Compound; Symmetry; System; Theory; Drude plasma frequency [eV]; experiment
InMg4LiSi; P4/mmm, tetragonal; -; r2SCAN, from the optical spectrum; 2.56; -
TmCaS2; Fd-3m, cubic; -; r2SCAN, from the optical spectrum; 4.63; -
TiW2Re; F-43m; -; r2SCAN, from the optical spectrum; 6.26; -
La2YPo3; P-3m1; -; r2SCAN, from the optical spectrum; 4.40; -
SrIn4O6; Cmcm; -; r2SCAN, from the optical spectrum; 2.60; -
NiMgSi; Pnma, orthorhombic; -; r2SCAN, from the optical spectrum; 4.71; -
Na2Li4GeSbS2; I-4m2; -; r2SCAN, from the optical spectrum; 4.86; -
LaCaSiI3; P-3m1, trigonal; -; r2SCAN, from the optical spectrum; 2.22; -
Mo2Fe2LaSr3O12; P-4, tetragonal; wavelength: 633, thickness: 10; r2SCAN, from the optical spectrum; 1.69; -
Sn4InSb7; P21/m, monoclinic; -; r2SCAN+rVV10, from the optical spectrum; 4.21; -
Ti8Li5O16; P1, triclinic; -; r2SCAN, from the optical spectrum; 1.78; -
Pt2PbO4; P-1, triclinic; wavelength: 633, thickness: 10; r2SCAN+rVV10, from the optical spectrum; 2.76; -
Sc2Ca3S5; C2/m, monoclinic; -; r2SCAN, from the optical spectrum; 3.23; -
TaTiSr2O6; I4/m, tetragonal; -; r2SCAN, from the optical spectrum; 3.49; -
Zr4LiN5; I4/m, tetragonal; -; r2SCAN, from the optical spectrum; 5.01; -
Ti2Zr2LaBa3N8; P4mm, tetragonal; -; r2SCAN+rVV10, from the optical spectrum; 2.39; -
Cu2AgLaCa2O6; P4/mmm, tetragonal; -; r2SCAN, from the optical spectrum; 3.97; -
MgTm5CaS8; P42/mmc, tetragonal; -; r2SCAN, from the optical spectrum; 3.69; -
Bi3Ca7O2; Cmmm, orthorhombic; -; r2SCAN, from the optical spectrum; 2.14; -
AlSrSi; P-6m2, hexagonal; -; r2SCAN, from the optical spectrum; 3.98; -
Bi6Ba5KO18; P3, trigonal; -; r2SCAN, from the optical spectrum; 1.58; -
Li16Cu5Al11; I-43m; -; r2SCAN, from the optical spectrum; 4.27; -
Mo4Ta8LiN16; P4/mmm, tetragonal; wavelength: 633, thickness: 10; r2SCAN, from the optical spectrum; 6.37; -
Hf9Mg5N14; C2/m, monoclinic; -; r2SCAN, from the optical spectrum; 4.50; -
TbPrTe2; R-3m, rhombohedral; -; r2SCAN+rVV10, from the optical spectrum; 5.24; -
Bi4Ba3O12; Im-3m, cubic; wavelength: 633, thickness: 10; PBEsol, from the optical spectrum; 2.93; -
MgTi2Ta2N6; C2; -; r2SCAN, from the optical spectrum; 3.86; -
IrTe2 (iridium ditelluride); P2/m, monoclinic; wavelength: 1550, thickness: 10; r2SCAN, from the optical spectrum; 1.89; IrTe2 (P-3m1): plasma energy = 4.84 eV (single crystal, in the basal plane, 300 K, reflectance)
TiHfSc4N6; C2, monoclinic; -; r2SCAN, from the optical spectrum; 5.11; -
Zn3Cu2Li19Si8; P-4, tetragonal; -; r2SCAN, from the optical spectrum; 4.56; -
SrPtSb; P-6m2; -; r2SCAN, from the optical spectrum; 4.78; -
Cu5Zn3FeS9; P31m; wavelength: 555, thickness: 200; r2SCAN, from the optical spectrum; 2.65; -